DFT results

HSE06 predicts that Ag2CdSiTeSe3 (Cm, #8) has a volume of 27 Å3/atom. r²SCAN+U+rVV10 predicts that TiVO3 (R3c) has a volume of 10 Å3/atom. r²SCAN+U gives Sr7Cu8SnO16 (Cm) a volume of 13 Å3/atom. r2SCAN gives Ac2HgS4 (C2/m) a volume of 32 Å3/atom. r²SCAN+rVV10 predicts that SrY2O2 (I4/mmm) has a volume of 28 Å3/atom. r2SCAN predicts that La3BiO6 (Cmcm) has a volume of 18 Å3/atom. r2SCAN gives Hf2ZnAl3 (R-3m, #166) a volume of 17 Å3/atom. r²SCAN+U predicts that BaSm2CoO5 (Immm, #71) has a volume of 15 Å3/atom. In experiments on it, the volume is 14.54 Å³/atom (diffraction). r2SCAN gives HfRhGe (P-62m, #189) a volume of 16 Å3/atom. r²SCAN+U gives ScMoO4 (Pbcn, #60) a volume of 12 Å3/atom. r2SCAN predicts that TiSn2O4 (P4_2/mbc, #135) has a volume of 15 Å3/atom. r2SCAN gives AgGa5S8 (F-43m) a volume of 19 Å3/atom. r²SCAN+rVV10 predicts that NiOsSb4 (P2/m, #10) has a volume of 21 Å3/atom. revTPSS gives Sr2MgAg2 (C2/c, #15) a volume of 29 Å3/atom. r2SCAN predicts that Sc7In3N2 (Cmmm, #65) has a volume of 19 Å3/atom. r2SCAN gives V15AsP64 (C2, #5) a volume of 17 Å3/atom.